BaLu2O4 (Cmcm, orthorhombic) was studied in DFT-r2SCAN, where its net moment equals 0.0 μB/atom.

BaCaSn (Pnma, orthorhombic) was studied in r2SCAN+rVV10, where its strength of the strongest infrared line equals 143 km/mol per formula unit, its strength per volume of all the infrared lines equals 6.79 km/mol per Å³, its share of the strongest infrared line in the strength of all equals 19 % and its highest vibration at Γ, without the longitudinal shift equals 176 cm⁻¹.

Within Boltzmann equation in r2SCAN+U, with Sb's mass set to 53, MnVSbO6 (Pbcn) (temperature: 300, mass of: Sb, mass: 53.0) (remark: without scattering by spins) is found to have a mean lattice thermal conductivity at 300 K by the Boltzmann equation in r2SCAN+U, with one element's mass changed of 7.32 W/(m K), a lattice thermal conductivity in its best direction at 300 K by the Boltzmann equation in r2SCAN+U, with one element's mass changed of 10.34 W/(m K), a lattice thermal conductivity in its worst direction at 300 K by the Boltzmann equation in r2SCAN+U, with one element's mass changed of 4.51 W/(m K), a ratio of the best direction's lattice thermal conductivity to the worst's at 300 K by the Boltzmann equation in r2SCAN+U, with one element's mass changed of 2.29, a mean lattice thermal conductivity with one isotope of each element at 300 K by the Boltzmann equation in r2SCAN+U, with one element's mass changed of 7.35 W/(m K) and a lattice thermal conductivity along a at 300 K by the Boltzmann equation in r2SCAN+U, with one element's mass changed of 7.11 W/(m K).

Within r2SCAN+rVV10, ordered ZnTe0.5S0.5 (I-42d, tetragonal) is found to have a shear modulus of 30 GPa and a Young's modulus of 78 GPa.

Within perturbation theory (r2SCAN), defect chalcopyrite HgGa2S4 is found to have an electronic permittivity, as AMSET was given it of 6.1.

Zn2VO4 (P4122, tetragonal) was studied in r2SCAN+rVV10, where its density equals 5.57 g/cm³, its energy above competing phases equals 17 meV/atom and its cohesive energy equals 4.90 eV/atom. Experiment gives Zn2VO4 (Fd-3m) a density of 5200 kg/m³.

NbVP (Pnma) was studied in DFT-r2SCAN, where its density equals 6.94 g/cm³, its energy above competing phases equals -87 meV/atom, its cohesive energy equals 5.81 eV/atom and its states at Fermi level equals 0.60 per eV per atom.

Within r2SCAN+rVV10, for the best-conducting or the mean polarisation, RbCu4Se3 (P4/mmm) is found to have an energy of the lowest plasmon for the best-conducting or the mean polarisation of 1.09 eV.

ordered BeTe0.6Se0.4 (C2, monoclinic) (temperature: 300, mass of: Be, mass: 112.4) was studied in Boltzmann equation in r2SCAN+rVV10, with Be's mass set to 112.4, where its mean lattice thermal conductivity at 300 K by the Boltzmann equation in r2SCAN, with one element's mass changed equals 17.24 W/(m K), its lattice thermal conductivity in its best direction at 300 K by the Boltzmann equation in r2SCAN, with one element's mass changed equals 18.11 W/(m K), its lattice thermal conductivity in its worst direction at 300 K by the Boltzmann equation in r2SCAN, with one element's mass changed equals 16.56 W/(m K), its ratio of the best direction's lattice thermal conductivity to the worst's at 300 K by the Boltzmann equation in r2SCAN, with one element's mass changed equals 1.09, its mean lattice thermal conductivity with one isotope of each element at 300 K by the Boltzmann equation in r2SCAN, with one element's mass changed equals 17.43 W/(m K) and its mean width of the phonons, as a share of their frequency, at 300 K by the Boltzmann equation in r2SCAN, with one element's mass changed equals 0.68 %.

The (310) facet of spinel LiTi2O4 (Fd-3m, cubic) was studied in DFT-r2SCAN, where its surface energy equals 1.3 J/m2.

Within DFT-r2SCAN, ScAl7N8 (Cm) is found to have a bulk modulus of 199 GPa.

Within DFT-r2SCAN, CaPr2 (P63/mmc) is found to have a density of 4.57 g/cm³, an energy above competing phases of 17 meV/atom and a states at Fermi level of 1.01 per eV per atom.

Within BSE on r2SCAN, CsCrO3F (Cc, monoclinic) (element: O, site: O2) is found to have a depth of the O K edge's first peak under the conduction band by the Bethe-Salpeter equation of 4.9 eV and a linear dichroism of the O K edge of 3.91 Mb.

Within r2SCAN+U, FeTiO3 (Cc) (remark: without LO-TO splitting) is found to have a top optical phonon of 757 cm-1. When FeTiO3 (ilmenite, R-3) is measured, the highest zone-centre phonon is 681.7 cm⁻¹ (300 K, Raman spectroscopy).

CoTe (P63/mmc, hexagonal) was studied in r2SCAN+rVV10, where its spin polarisation of the current, negative for the minority spin equals 0.00 %, its root-mean-square Fermi velocity equals 3.22 10⁵ m/s, its lowest plasma frequency of any direction equals 1.99 eV, its resistivity times mean free path equals 38.9 10⁻¹⁶ Ω m², its resistivity times mean free path, along the best axis equals 31.7 10⁻¹⁶ Ω m² and its resistivity times mean free path, along the worst axis equals 43.7 10⁻¹⁶ Ω m².

The (211) facet of L21 Au2MnAl was studied in DFT-r2SCAN, where its work function equals 4.4 eV.

CsMgScSe3 (Cmcm, orthorhombic) was studied in DFT-r2SCAN, where its density equals 4.11 g/cm³, its energy above competing phases equals 26 meV/atom and its cohesive energy equals 4.05 eV/atom.

zinc-blende MgSe (F-43m, cubic) was studied in DD-r2SCANH with spin-orbit coupling, where its calculated band gap equals 4.5 eV. When MgSe (F-43m) is measured, the band gap is 4.05 eV (zinc blende, 300 K).

Within Boltzmann equation in r2SCAN+rVV10, ZrSnTe4 (Cmc21, orthorhombic) is found to have a mean width of the phonons, as a share of their frequency, in r2SCAN at 300 K of 1.7 %.

beta-Nb2N (P-31m) was studied in DFT-r2SCAN, where its width of the hyperbolic range of photon energy equals 0.00 eV, its chroma C* equals 2, its lightness L* equals 79, its redness a* equals 1, its yellowness b* equals 2 and its least plasma energy over polarisations equals 3.55 eV.

Within G0W0 from r2SCAN, O3-NaScO2 (R-3m, rhombohedral) is found to have a calculated least direct gap by G0W0 with spin-orbit coupling of 7.61 eV and a calculated excess of the least direct gap over the band gap by G0W0 with spin-orbit coupling of 0.70 eV.

Within DFT-r2SCAN, the (111) surface of Zr5Cu6 (Cmmm) is found to have a surface energy of 1.7 J/m2.

Within DFT-r2SCAN, Sc3Al (P63/mmc, hexagonal) is found to have a ratio of the second-greatest to the greatest of the three principal plasma energies of 0.94, a share of sunlight that a flat surface absorbs of 46 %, a transmittance of daylight through a film 10 nm thick of 31 %, a plasmonic quality −ε1/ε2 at 633 nm of 0.13, a reflectance at 633 nm of 56 % and a contrast of the reflectance between polarisations at 633 nm of 1 points.

Within DFT-r2SCAN, NbPt2 (Immm) is found to have a bulk modulus of 264 GPa.

Within DFT-r2SCAN, the (105) facet of ordered Ta0.6Nb0.4 (I4/mmm, tetragonal) is found to have a work function of 4.7 eV.

Within r2SCAN+rVV10, SrPb2(BO3)2 (P-3, trigonal) is found to have a net moment of 0.0 μB/atom.

Within Boltzmann equation in the hybrid HSE06, Sr2CuTeO6 (I4/m, tetragonal) is found to have a share of the lattice thermal conductivity that is tunnelling between modes at 300 K by the Boltzmann equation in HSE06 of 18.80 % and a mean width of the phonons, as a share of their frequency, at 300 K by the Boltzmann equation in HSE06 of 5.43 %.

Cd5OS4 (I-4, tetragonal) was studied in r2SCAN+rVV10, where its volume equals 23 Å³/atom.

The (10-1) facet of Ba2CaSn2N2 (P21/m, monoclinic) was studied in DFT-r2SCAN, where its surface energy equals 0.5 J/m2.

Fe2VSi (Fm-3m) was studied in r2SCAN, with independent particles, where its film's extinction coefficient k at 193 nm equals 2.04, its film's refractive index n at 193 nm equals 1.80 and its thickness for an optical density of 3 at 193 nm equals 52 nm.

SnS2 (Fd-3m, cubic) was studied in DFT-HSE06, where its calculated least direct gap equals 2.27 eV, its density equals 4.29 g/cm³ and its energy above competing phases equals 10 meV/atom. In the lab, SnS2 (CdI2 type (C6), P-3m1) shows a smallest direct gap of 2.88 eV (direct transition, optical absorption). In the lab, SnS2 (P-3m1) shows a density of 4.5 g/cm³ (288 to 298 K).

Within PET-OMAD, anharmonic (SCPH), on a structure that the potential relaxed and DFT didn't, Ag3PSe4 (Pmn21, orthorhombic) (temperature: 300) is found to have a lowest static frequency in the superlattice at 300 K by SCPH in a learned potential of 19 cm⁻¹, a static frequency of the softest mode that doubles the cell at 300 K by SCPH in a learned potential of 19 cm⁻¹, an anharmonicity σ, with zero-point motion, at 300 K by SCPH in a learned potential of 0.33, a vibrational free energy at 300 K by SCPH in a learned potential of -50.3 meV per atom, a temperature from which it is stable by SCPH in a learned potential of 0.0 K and an anharmonicity σ, without zero-point motion, at 300 K by SCPH in a learned potential of 0.33.